First-principles data

r2SCAN+rVV10 gives ThSiSe (I4/mmm) a ΔEf of -1.4 eV atom⁻¹.

HSE06 predicts that KPbCl3 (R-3) has a calculated electronic band gap of 4.5 eV.

time-dependent LDA gives magnesium cyanamide (R-3m) a main peak position of the TDDFT energy-loss function of 21.8 eV.

HSE06 gives LiNbO3-type zinc metagermanate a calculated direct gap Eg^dir of 3.68 eV.

r2SCAN predicts that MgMoN2 (P63/mmc) has a volume of 10 Å³ per atom. Experimentally, it has a volume of 9.68 Å³/atom (298 K, diffraction).

r2SCAN predicts that NaAg2SbO4 (P2/c) has a density of 6.59 g cm⁻³, an E_hull (compound itself excluded from the hull) of 30 meV atom⁻¹ and a cohesive energy of 3.73 eV atom⁻¹.

r2SCAN gives potassium graphite (Fmmm) a ΔEf of 0.0 eV atom⁻¹. Experiment gives KC8 (Fddd) a formation enthalpy of -32.1 kJ/mol.

a calculation of effective masses (r2SCAN on HSE06's structure, without spin-orbit coupling) predicts that cadmium germanium nitride (I-42d) has a mean hole effective mass mh* of 1.27 m₀, an electron density-of-states effective mass of 0.15 m₀, a minimum directional electron effective mass of 0.14 m₀, a m*e along the heaviest axis of 0.16 m₀, an interband spacing to the next-higher band at the electron band edge of 2.46 eV and a valence-band density-of-states effective mass in r2SCAN of 2.60 m₀.